First-principles data

As measured, PdZn (P4/mmm) has a volume of 14.06 Å³/atom (diffraction).
Task: estimate the PET-MAD-S 1.6 (machine-learned potential) result for L10 PdZn (space group P4/mmm).
Answer: mean atomic volume 13.9 A^3/atom

Task: estimate the DFT (PBE) result for Sc4AlN5 (space group I4/mmm) (+2% uniaxial strain along [100]).
Answer: mean atomic volume 11.1 A^3/atom

Q: What does DFT (PBEsol) give for YInN2 (space group C2/m) (C2/m ordered phase)?
A: The mean atomic volume is 13.5 A^3/atom.

Task: estimate the DFT (PBEsol) result for Mn3Co6Ga2Sn (space group P-3m1) (-3.6% uniaxial strain along [0001]).
Answer: mean atomic volume 11.5 A^3/atom

Experiment gives unstrained FeSb2S4 (Pnma) a volume of 21.65 Å³/atom (diffraction).
Q: What does DFT (PBEsol) give for berthierite (FeSb2S4) (space group Pnma) (uniaxial [100] strain of -0.8%) (remark: doubtful)?
A: The mean atomic volume is 18.8 A^3/atom.

Task: estimate the DFT (r2SCAN) result for GeSi4C (space group P3m1).
Answer: mean atomic volume 17.4 A^3/atom

Q: What does PET-OMAD-S (machine-learned potential) give for ordered SnS0.5Se0.5 (space group R-3m)?
A: The mean atomic volume is 24.9 A^3/atom.

Q: What does rSCAN give for half-Heusler ScNiSb (space group F-43m)?
A: The mean atomic volume is 18.6 A^3/atom.